Simulation summary

| Formula | Symmetry | System | Method | Remark | Result | experiment |
|---|---|---|---|---|---|---|
| Al$_{3}$As$_{2}$P | #36 | - | DFT (PBEsol) | - | V/N 22.1 Å³ per atom | - |
| Ba3CdSn4O12 | Pmm2 | on the lattice of Ba3SrSn4O12 | DFT (PBEsol) | - | computed min. direct gap 1.002 eV | - |
| Al4As3Sb | Pmm2 | -2.4% biaxial strain in the (100) plane, other dimensions held | DFT (PBE) | - | min. optical phonon freq. at Γ (imag. as negative) 63.15 1/cm | - |
| niobium(IV) sulfide | - | free-standing 2D crystal | BLYP | - | DOS within ~0.2 eV of E$_{F}$ 0.924 states/eV per atom | - |
| Cd$_{2}$SeTe | #160 | - | DFT (PBE) | doubtful: it includes the strain energy of another functional's geometry | ΔH$_{f}$ -0.52 eV atom⁻¹ | - |
| BaSnHf2O6 | Amm2 | +1.5% uniaxial strain along [100] | MACE-MPA-0+D3(BJ) (machine-learned potential) | - | V/N 14.7 Å³ per atom | - |
| InAlAsSb | #156 | - | hybrid DFT (HSE06) | - | computed min. direct gap 0.699 eV | - |
| KLaCrO$_{3}$ | #5 | +0.8% biaxial strain in the (001) plane | CHGNet 0.3.0 (machine-learned potential) | - | strain energy 0.857 meV atom⁻¹; mean biaxial stress (tension positive) 1.189 GPa | - |
| Ir$_{2}$Ni$_{6}$GeSi$_{7}$ | #6 | - | DFT (r2SCAN) | - | V/N 12.8 Å³ per atom | - |
| GeSi$_{2}$N$_{4}$ | #6 | +1% biaxial strain in the (100) plane | GFN1-xTB (tight binding) | doubtful | CBM effective mass 0.82 m0 | - |
| eta2-AlCu | C2/m | started as P-1 | DFT (LDA) | - | computed E$_{gap}$ 0.00 eV | band gap = 0 eV (metallic, no gap) |
| LaIn$_{2}$N$_{3}$ | #164 | - | PET-OMat-S (machine-learned potential) | - | ΔH$_{f}$ -0.27 eV atom⁻¹ | - |
| BaSb$_{2}$ | #11 | -3% uniaxial strain along [010] | DFT (PBE) | doubtful | DOS within ~0.2 eV of E$_{F}$ 0.122 states/eV per atom | - |
| BiFe$_{3}$O$_{6}$ | #63 | - | DFT (r2SCAN) | - | maximum local spin moment 3.950 Bohr magnetons | - |
| alpha-elemental tin | #227 | - | DFT (PBE) | without LO-TO splitting | highest optical phonon frequency at Γ 176 1/cm | Sn (diamond cubic (alpha-Sn), Fd-3m): highest zone-centre phonon = 198 cm⁻¹ (film, 300 K, Raman spectroscopy) |
| CdZnSSe | #156 | +2% biaxial strain in the (0001) plane, other dimensions held | DFT (PBE) | - | min. optical phonon freq. at Γ (imag. as negative) 49.27 1/cm | - |
| Sr$_{2}$TiMnO$_{6}$ | #225 | +3.6% shear strain between [001] and [110] | DFT (LDA) | doubtful: the result may have an error that comes from the set-up or the analysis | CBM effective mass 0.49 m0 | - |
| ZnAl$_{2}$GeO$_{6}$ | #187 | - | MACE-MPA-0 (machine-learned potential) | - | ΔH$_{f}$ -2.11 eV atom⁻¹ | - |
| Pd$_{3}$Bi$_{2}$S$_{2}$ | #166 | +2.4% shear strain between [0001] and [1-100] | DFT (PBEsol) | - | computed E$_{gap}$ 0.00 eV | - |
| CaPd$_{2}$As$_{2}$ | #139 | - | DFT (LDA) | doubtful: it includes the strain energy of another functional's geometry | ΔH$_{f}$ -0.74 eV atom⁻¹ | - |
| CaZn2P2 | P-3m1 | on the lattice of CaZn2As2 | DFT (PBEsol) | - | min. optical phonon freq. at Γ (imag. as negative) 79.03 1/cm | - |
| W2SSe3 | P3m1 | +1.5% uniaxial strain along [1-100], other dimensions held | r²SCAN+rVV10 | - | computed E$_{gap}$ 0.93 eV | - |
| Al$_{6}$P$_{5}$N | #157 | +1.2% biaxial strain in the (0001) plane | LAK | - | V/N 18.9 Å³ per atom | - |
| ScInN$_{2}$ | #166 | -4.5% uniaxial strain along [0001] | MACE-MPA-0 (machine-learned potential) | without LO-TO splitting | highest optical phonon frequency at Γ 513 1/cm | - |
| cubic strontium zirconium trioxide | #221 | - | MACE-MPA-0+D3(BJ) (machine-learned potential) | without LO-TO splitting | highest optical phonon frequency at Γ 572 1/cm | - |
| lead zirconate titanate 50/50 | #38 | - | DFT (PBE) | doubtful | CBM effective mass 0.80 m0 | - |
| SnSSe | - | free-standing 2D crystal | DFT (PBEsol) | - | lattice parameter a 3.727 Å; length of lattice vector b 19.33 Å; average nearest-neighbor distance 2.617 Å; separation of the outermost nuclei along the surface normal 3.259 Å | - |
| tin(IV) oxide | #180 | - | revPBE | - | CBM effective mass 0.56 m0 | SnO2 (P42/mnm): electron mass = 0.3 m_e (density-of-states) |
| ZrVS$_{4}$ | #164 | - | PBE+D3(BJ) | - | lattice parameter a 3.448 Å; unit cell dimension c 11.10 Å; volumetric mass density 3.931 g cm⁻³; average nearest-neighbor distance 2.461 Å; minimum first-shell distance around Zr 2.522 Å; maximum first-shell bond length around zirconium 2.522 Å | - |
| KFe2BiAs | I4mm | +0.75% biaxial strain in the (100) plane | MACE-MPA-0 (machine-learned potential) | - | V/N 22.6 Å³ per atom | - |
| β-indium(II) selenide | #194 | - | PBE+D3(BJ) | - | C$_{33}$ 36.37 GPa; C$_{44}$ 8.28 GPa; isotropic Poisson ratio (VRH) 0.278 | - |
| Hf$_{2}$TiNb$_{2}$N$_{5}$ | #160 | - | PET-OMat-S (machine-learned potential) | - | min. optical phonon freq. at Γ (imag. as negative) 77.05 1/cm | - |